Calculated properties

compound	space group	system	theory	result	expt.
Ba3ZnO4	R-3c	-	DFT (r2SCAN)	calculated electronic band gap 2.5 eV	-
Cs₂Hg₃S₄	Ibam, No. 72	-	DFT (PBE)	calculated minimum direct band gap 1.75 eV	optical gap 2.8 eV (roughly, at an unstated temperature)
PbTiTeO₆	P312, No. 149	-	DFT (r2SCAN)	calculated electronic band gap 1.9 eV	-
L12 Fe₃Ga	Pm-3m, No. 221	transition: Curie	PBE force theorem, mean field	TC (MFA, magnetic force theorem) 1734 K	-
NaNi₂S₂	Amm2, No. 38	-	r2SCAN+rVV10	crystallographic density Dx 4.11 g cm⁻³; decomposition energy (negative if stable) 64 meV atom⁻¹; cohesive energy Ec 4.06 eV per atom; density of states at the Fermi level 0.68 per eV per atom	-
SrPb₂TeO₆	R-3, No. 148	gap: HSE06, wavelength: 589, thickness: 500	DFT (r2SCAN)	calculated Kane energy at the minimum direct band gap 2.51 eV	-
Li3BO3	R-3c	no spin	DFT (PBE)	crystallographic density Dx 2.32 g cm⁻³; cohesive energy Ec 5.10 eV per atom	-
stannite-type copper cadmium tin sulfide	-	-	DFT (PBE)	crystallographic density Dx 4.63 g cm⁻³; decomposition energy (negative if stable) 8 meV atom⁻¹; cohesive energy Ec 3.32 eV per atom; density of states at the Fermi level 0.006 per eV per atom	density 4.778 g/cm³ (stannite, 300 K, X-ray)